First-principles data

DFT (PBE) gives AuTl₂ in I4/mcm, #140 a heat of formation of -0.02 eV atom⁻¹.
DFT (PBEsol) gives AgAu4In5 in Pm a heat of formation of -0.14 eV atom⁻¹.
DFT (PBE) predicts that ε-Au₃In (remark: doubtful: it includes the strain energy of another functional's geometry) has a heat of formation of -0.10 eV atom⁻¹.
DFT (PBE) predicts that orthorhombic LaTiO₃ (remark: doubtful: it includes the strain energy of another functional's geometry) has a heat of formation of -3.27 eV atom⁻¹.
DFT-LDA gives ordered W₀.₅Mo₀.₅SSe in P-6m2, #187 (remark: doubtful: it includes the strain energy of another functional's geometry) a heat of formation of -0.84 eV atom⁻¹.
DFT-LDA gives AlCu in P-6m2, #187 a heat of formation of -0.11 eV atom⁻¹. As measured, AlCu (C2/m) has a formation enthalpy of -9.8 kcal/mol (298 K).
DFT (PBEsol) gives Li4Zn4SbP3 in P-43m a heat of formation of -0.46 eV atom⁻¹.
DFT-LDA gives NaScAg₂AsP in P321, #150 (remark: doubtful: it includes the strain energy of another functional's geometry) a heat of formation of -0.55 eV atom⁻¹.
DFT (PBEsol) predicts that HfZr₂N₃ in Immm, #71 has a heat of formation of -1.98 eV atom⁻¹.
DFT (PBEsol) gives Y4Hf3SnO14 in R-3m a heat of formation of -3.37 eV atom⁻¹.
DFT-LDA gives Heusler FeCo₂In (remark: doubtful: it includes the strain energy of another functional's geometry) a heat of formation of 0.09 eV atom⁻¹.
PET-OMat-S (machine-learned potential) gives CoPtGeSi in Pmc2₁, #26 a heat of formation of -0.46 eV atom⁻¹.
DFT (r2SCAN) predicts that LiBGeO₄ in I-4, #82 has a heat of formation of -2.26 eV atom⁻¹.
SevenNet-l3i5 (machine-learned potential) gives ordered GaP₀.₂₅As₀.₇₅ in R3m, #160 a heat of formation of -0.36 eV atom⁻¹.
vdW-DF-cx gives K₂Ga₃ in I4/mmm, #139 a heat of formation of -0.22 eV atom⁻¹.
DFT (r2SCAN) predicts that rutile RuO₂ has a heat of formation of -1.18 eV atom⁻¹. Measurements on it find a formation enthalpy of -305 kJ/mol.
r2SCAN+D3(BJ) predicts that Na₃BSe₂S in Cc, #9 has a heat of formation of -1.05 eV atom⁻¹.
PET-OMat-S+D3(BJ) (machine-learned potential) gives SnS2 in Fd-3m a heat of formation of -0.55 eV atom⁻¹. In the lab, SnS2 (P-3m1) shows a formation enthalpy of -153.6 kJ/mol, or -0.5307 eV/atom (298 K).
DFT (PBEsol) gives PtPdNi₂Si₄ in Pm, #6 a heat of formation of -0.64 eV atom⁻¹.
DFT (PBEsol) gives an isolated sheet of alpha-GeSe (1L) (remark: doubtful: it includes the strain energy of another functional's geometry) a heat of formation of -0.16 eV atom⁻¹.
r2SCAN+D3(BJ) gives Ga₂AsI in Cm, #8 a heat of formation of -0.26 eV atom⁻¹.
PW91 gives ordered Mg₀.₅Zn₀.₂₅Hg₀.₂₅Se₀.₂₅Te₀.₇₅ in Aem2, #39 (remark: doubtful: it includes the strain energy of another functional's geometry) a heat of formation of -0.67 eV atom⁻¹.
DFT (PBEsol) gives IrGa3 in P42/mnm a heat of formation of -0.35 eV atom⁻¹. Experimentally, it has a formation enthalpy of -165 kJ/mol (298 K, direct synthesis calorimetry).
PBE+D3(BJ) predicts that a sheet of Pd3P2S8 in P-3m1 (1 layer) has a heat of formation of -0.28 eV atom⁻¹.
DFT-LDA gives CrB-type ZrSi (remark: doubtful: it includes the strain energy of another functional's geometry) a heat of formation of -1.05 eV atom⁻¹. In the lab, ZrSi (phase not stated) shows a formation enthalpy of -159 kJ/mol.
DFT-LDA predicts that ordered Al₀.₈₇₅Ga₀.₁₂₅Te₀.₅Se₀.₅ in R3m, #160 (remark: doubtful: it includes the strain energy of another functional's geometry) has a heat of formation of -0.49 eV atom⁻¹.
r2SCAN+rVV10 gives GeBi₂Te₄ in R3m, #160 (remark: doubtful: it includes the strain energy of another functional's geometry) a heat of formation of -0.18 eV atom⁻¹. In the lab, GeBi2Te4 (alloy, R-3m) shows a formation enthalpy of -114 kJ/mol (quantitative DTA).
PET-MAD-S 1.6 (machine-learned potential) predicts that ordered CuInS₀.₅Te₀.₅Se in C2, #5 has a heat of formation of -0.52 eV atom⁻¹.
PBE+D3(BJ) gives an isolated sheet of ZrSnS₂Se₂ in P2/m, #10 (1L) a heat of formation of -0.85 eV atom⁻¹.
DFT (PBE) predicts that HfWO₄ in Pc, #7 has a heat of formation of -2.52 eV atom⁻¹.
r2SCAN+rVV10 gives SnF2 in P41212 a heat of formation of -2.43 eV atom⁻¹. Experiment gives SnF2 (C2/c) a formation enthalpy of -648.5 kJ/mol (298.15 K).
DFT (PBE) gives ordered Cs₀.₅Rb₁.₅PdBiAs in Amm2, #38 a heat of formation of -0.44 eV atom⁻¹.